Simulation summary

We ran PET-OMat-S (machine-learned potential) on BaCuF4 (Cmc21) (+1% uniaxial strain along [100]) and found that its V/N is 15.2 A^3/atom. When unstrained BaCuF4 (Cmc21) is measured, the volume is 14.46 Å³/atom (diffraction).
When cubic perovskite CsCaBr3 (Pm-3m) is calculated with r2SCAN, the V/N is 37.3 A^3/atom.
When O5Ta2 (Pbam) is calculated with LDA, the V/N is 16.7 A^3/atom. Experiment gives O5Ta2 (Pmmm) a volume of 12.73 Å³/atom (diffraction).
When LaLu2O6Sc (P3m1) is calculated with WC, the V/N is 13.0 A^3/atom.